## SBr (space group Aea2), at a pressure of 4 GPa
HISS+SOC results
calculated electronic band gap: 3.11 eV

## Ba4AlGaTe8 (space group Pm)
DFT (PBEsol) results
V/N: 35.2 Å^3/atom

## CuI (space group Cmme)
AFQMC results
E_coh per atom: 2.707 eV per atom
measured: CuI (F-43m): cohesive energy 2.66 eV per atom (heats of formation)

## Cs3SbS3 (space group R3m)
r²SCAN+D4 results
orientationally averaged effective hole mass (harmonic average): 2.558 m_e

## Hg3Zn2Te5 (space group I-4m2), under uniaxial strain of +2.4% in the [001] direction
DFT (PBEsol) results
frequency of the lowest Γ-point optical mode (negative values denote imaginary frequencies): 19.87 cm-1

## La2YO3 (space group C2/m)
DFT (PBEsol) results
D(E) averaged from about 0.4 eV below to about 0.4 eV above E_F: 0.414 states/eV per atom

## Al6P2AsSb3 (space group P3m1), -3% biaxial strain in the (11-20) plane
PET-OMAD-S (machine-learned potential) results
E(ε) − E(0): 15.92 meV/atom
average in-plane stress (σ_xx + σ_yy)/2 (tensile > 0): -3.338 GPa

## AgCNS (space group R3m), +1.5% strain along the [1-100] axis, no transverse cell relaxation
DFT (PBEsol) results
calculated electronic band gap: 2.11 eV
measured: AgCNS (C2/c): band gap 3.4 eV (powder, nanostructure, diffuse reflectance)